Computed values

We ran PET-MAD-S 1.6+D3(BJ) (machine-learned potential) on neutral interstitial Te in MgCd₆Se₆Te (space group No. 160) (42-atom cell, from the pure elements) and found that its formation energy is 1.9 eV.
We ran r2SCAN+rVV10 on a neutral Au-on-Se antisite (next to 2 Cr and 1 Se) in CrAuSe4 (space group P2/m) (24-atom cell) (remark: doubtful: the moment doesn't fit the electron count, so bands are partly filled on this k-mesh) and found that its theoretical gap between filled and empty levels is 0.000 eV.
We ran optPBE-vdW on MgSc₂Hf (space group No. 166) (remark: doubtful: it includes the strain energy of another functional's geometry) and found that its formation energy is 0.0 eV/atom.
We ran GGA-PBEsol on the (110) surface of Zr₂Ni₂GeSb (space group No. 122) (4.2 Å film) and found that its work function is 3.9 eV.
When the (010) surface of Bi4S3Se3 (space group Pmc21) (11.5 Å film) is calculated with BEEF-vdW, the electron affinity is 4.3 eV.
We ran HSE on a Bi-for-Te substitution (next to 3 Ca, 1 Pb and 2 Sr) in SrCa₂PbTe₄ (space group No. 10) (1 in 16) (remark: doubtful: the k-mesh, or the interpolation on it, may be too coarse) and found that its theoretical widest gap near the Fermi level is 1.644 eV, its theoretical gap between filled and empty levels is 0.000 eV and its largest spin moment on one atom is 0.320 μB.
When CaMoSiO₅ (space group No. 15) is calculated with HSE, the theoretical widest gap near the Fermi level is 1.991 eV, the theoretical gap between filled and empty levels is 1.217 eV and the largest spin moment on one atom is 1.199 μB.
When Ru2CoNi2Al3 (space group R3m) is calculated with r²SCAN, the lattice constant a is 4.122 Å, the lattice constant c is 20.21 Å, the density is 7.694 g/cm³, the mean distance to the nearest neighbour is 2.515 Å and the shortest distance between two atoms is 2.498 Å.
When TlCl₃ (space group No. 12) is calculated with r2SCAN+D3(BJ), the volume is 28 Å³/atom.
We ran WC on LiGaS₂ (space group No. 122) (remark: doubtful: it includes the strain energy of another functional's geometry) and found that its formation energy is -1.1 eV/atom.
We ran GGA-PBEsol on Mn₂CoGe (space group No. 216) (remark: doubtful) and found that its density of states within about 0.4 eV of the Fermi level is 0.785 states/eV per atom, its spin polarisation near the Fermi level is 64.00 % and its largest spin moment on one atom is 2.650 μB.
We ran optB88-vdW on a neutral Al vacancy (site 2 of 3) in GaAlAs₂ (space group No. 156) (36-atom cell, from the pure elements) (remark: doubtful: it includes the strain energy of another functional's geometry) and found that its formation energy is 3.6 eV.
When a neutral Si vacancy (site 3 of 6) in SiSn (space group No. 25) (24-atom cell, Si-rich) is calculated with SevenNet-0 (machine-learned potential) (remark: doubtful: it relaxed to a cell whose proportions differ from the given one's by over 8%), the formation energy is 0.0 eV.
When MgCdSc3Ag (space group I4/mmm) is calculated with r²SCAN, the volume is 21 Å³/atom.
When Ba2Pt6GeAs (space group R-3m) is calculated with r2SCAN+SOC (remark: doubtful: it includes the strain energy of another functional's geometry), the formation energy is -0.7 eV/atom.
When Mg₃Al (space group No. 69) is calculated with optPBE-vdW, the density of states within about 0.4 eV of the Fermi level is 0.411 states/eV per atom.
We ran GGA-PBEsol on In3Al2GaSb6 (space group P31m) and found that its shear modulus (Hill average) is 23.69 GPa, its Young's modulus (Hill average) is 60.75 GPa, its highest zone-centre vibration of the computed cell is 298.2 cm⁻¹, its energy of mixing from InGaSb2 and InAlSb2 in the P3m1 structure is 1.538 meV/atom, its Poisson's ratio (Hill average) is 0.282 and its Vickers hardness (empirical estimate) is 3.577 GPa.
Experiment gives GeS0.25Se0.75 (alloy, Pnma) a band gap of 1.27 eV (nanostructure, diffuse reflectance). We ran HLE16 on a two-dimensional crystal of Ge₄SSe₃ (space group No. 36) (2 layers) and found that its theoretical band gap is 1.7 eV.
We ran r2SCAN+rVV10 on the (100) surface of BaTiNiAs₂ (space group No. 119) (10.0 Å film) and found that its net magnetic moment is 0.1 μB/atom.
When the (101̄0) surface of Cu₅In (space group No. 189) (15.9 Å film) is calculated with r2SCAN+D3(BJ)-ATM, the density of states within about 0.2 eV of the Fermi level is 0.319 states/eV per atom.
We ran HSE12 on the (111) surface of Rb₂OsF₆ (space group No. 225) (14.9 Å film) and found that its largest spin moment on one atom is 1.708 μB.
We ran WC on an I-for-Se substitution in a sheet of VSe₂ (12.5% I) and found that its net spin moment of the cell is 2.998 μB and its largest spin moment on one atom is 0.811 μB.
We ran GGA-PBEsol on a Co-for-Cr substitution in Cr₂Hf₂C₃ (space group No. 2) (1 in 10) and found that its lattice constant a is 3.083 Å, its lattice constant b is 5.181 Å, its lattice constant c is 5.529 Å, its mean distance from the doped site to its 4 nearest neighbours is 1.967 Å and its change in volume per atom is -0.220 %.
We ran GGA-PBEsol on a slab cut parallel to the (110) plane of MnRhTe (about 11 Å thick (on the ordered crystal's own axes), with Ni for the outermost Mn) and found that its net magnetic moment is 0.8 μB/atom.